Computed values

InBAs2 [R3m], (11-20) surface, 7.6 Å film by LDA => VBM depth below vacuum 4.96 eV
TaVC2 [R-3m, no. 166] by GGA-PBE => cell length a 3.078 Å, cell parameter along the c axis 14.89 Å
Nb2Li2N3F3 [C2, no. 5] by LDA (remark: doubtful: it includes the strain energy of another functional's geometry) => E_form -1.99 eV/atom
MoTiBa2O6 [P4/mmm, no. 123], neutral O monovacancy (next to 1 Mo and 1 Ti), simulation box of 30 atoms by GGA-PBEsol => electronic density of states near the Fermi level (within about 0.4 eV) 0.288 states/eV per atom
HgCdSTe [P3m1, no. 156], (11-20) surface plane, 8.7 Å slab by LDA => theoretical band gap Eg 1.06 eV
gallium telluride [R3m, no. 160], free-standing 2D crystal, number of layers: 1 by optB88-vdW => harmonic mean of the directional hole effective masses 1.937 m_0
Hf3S4 [C2/m, no. 12], (001) surface plane, 11.2 Å slab by GGA-PBE => electronic density of states near the Fermi level (within about 0.2 eV) 0.459 states/eV per atom
SnGeSeS3 [Pm, no. 6] by HSE => theoretical band gap Eg 1.16 eV
iron [Fm-3m, no. 225] by PET-OMat-S (machine-learned potential) => G_Hill 99.92 GPa, Hill-averaged Young's modulus 229.4 GPa, elastic stiffness c11 168.6 GPa, elastic stiffness c12 78.67 GPa, elastic stiffness c44 169.1 GPa, ν_VRH 0.148 [measured: Fe (Im-3m): Poisson's ratio 0.293 (293 K, soft); Fe (bcc, Im-3m): shear modulus 81 GPa; Fe (ferrite (bcc), Im-3m): Young's modulus 211 GPa (293 K, dynamic technique)]
Al5Ni3 [C2/m, no. 12], Fe substitutional on Ni (site 2 of 2), 16.7% Fe doping by GGA-PBE => electronic density of states near the Fermi level (within about 0.4 eV) 0.486 states/eV per atom, spin polarisation near the Fermi level -17.55 %, total spin magnetic moment of the cell 1.859 μ_B, maximum local spin moment 1.901 μ_B
Ge2SSe [P21/m], sheet, 2 layers by rev-vdW-DF2 => mean NN distance 2.477 Å, thickness t measured between outermost atomic centres 8.165 Å, mean interlayer distance 5.489 Å
Al5CuW2 [P4/mmm, no. 123], neutral W monovacancy (next to 8 Al and 4 Cu), simulation box of 32 atoms by GGA-PBEsol => electronic density of states near the Fermi level (within about 0.4 eV) 0.233 states/eV per atom
alpha-SnSe [Pnma] by LDA (remark: doubtful: it includes the strain energy of another functional's geometry) => E_form -0.41 eV/atom [measured: formation enthalpy -94.1 kJ/mol (298 K)]
SnMn2W [Fm-3m, no. 225], Ti substitutional on W, 25% Ti doping by GGA-PBEsol (remark: doubtful) => electronic density of states near the Fermi level (within about 0.4 eV) 0.677 states/eV per atom
AuCuIn [Cmcm], (001) surface, 11.3 Å film by LDA (VWN) (remark: doubtful: it includes the strain energy of another functional's geometry) => E_surf 1.22 J m⁻²
CoRuSi2 [P21, no. 4], (100) surface plane, 9.1 Å slab by optB88-vdW => work function φ 4.47 eV
GaInAl2O6 [R3, no. 146], neutral O monovacancy (3-fold site), 40-atom supercell, referenced to the pure elements by MACE-MPA-0 (machine-learned potential) => ΔEf 6.07 eV
NiCoSi4 [P4/mmm, no. 123], Pt substitutional on Ni, sublattice concentration 1/4 by GGA-PBEsol => electronic density of states near the Fermi level (within about 0.4 eV) 0.202 states/eV per atom
Ti4Co7Ge6 [Im-3m] by GGA-PBEsol => cell length a 7.560 Å
gallium phosphide [P3m1, no. 156], Hg substitutional on Ga, sublattice concentration 1/18 by GGA-PBEsol => cell length a 3.844 Å, cell parameter along the c axis 6.339 Å, mean dopant-site bond length (CN = 4) 2.481 Å, change in average atomic volume 0.987 %
monoclinic KO3Cl, (010) surface plane, 8.4 Å slab by BLYP (remark: doubtful: it includes the strain energy of another functional's geometry) => E_surf 0.13 J m⁻²
Ir2WNbO8 [Cmmm, no. 65], neutral W-on-Ir antisite, 24-atom supercell, referenced to the pure elements by r²SCAN (remark: doubtful: it includes the strain energy of another functional's geometry) => ΔEf -2.35 eV
B20 NiSi [P213], Cu substituting for Ni, 25% Cu by GGA-PBEsol => electronic density of states near the Fermi level (within about 0.4 eV) 0.426 states/eV per atom
rutile titanium dioxide, (110) surface plane, 9.7 Å slab by LDA => VBM depth below vacuum 7.75 eV [measured: ionisation energy 7.67 eV (single crystal, (110) face, UPS work function plus XPS valence-band edge)]
In3Lu [Pm-3m, no. 221], (111) surface plane, 5.2 Å slab by LDA (remark: doubtful) => electronic density of states near the Fermi level (within about 0.2 eV) 0.809 states/eV per atom
rutile vanadium dioxide [P42/mnm, no. 136], (001) surface plane, 5.7 Å slab by GGA-PBEsol => work function φ 4.93 eV [measured: VO2 (P21/c): work function 4.81 eV]
ordered Ge0.5Si0.5O2 [I41md, no. 109], (110) surface plane, 4.3 Å slab by LDA => electron affinity (EA) 5.85 eV
TiZrHfSe6, free-standing 2D crystal by GGA-PBEsol => theoretical highest occupied to lowest unoccupied eigenvalue gap 0.120 eV
Sc2TaNbO8 [P1] by r²SCAN (remark: doubtful: it includes the strain energy of another functional's geometry) => ΔH_mix relative to ScTaO4 (Pc) and ScNbO4 (Pc) 0.940 meV/atom
Si2CGe [Pmn21, no. 31] by GGA-PBEsol => cell length a 3.358 Å, lattice constant b 7.188 Å, cell parameter along the c axis 4.887 Å
SnZrS4 [Imma, no. 74] by LDA => volume 22.4 Å³ per atom
Tl2TiF6 [P-3m1], (11-20) surface, 11.8 Å film by r²SCAN => electron affinity (EA) 4.04 eV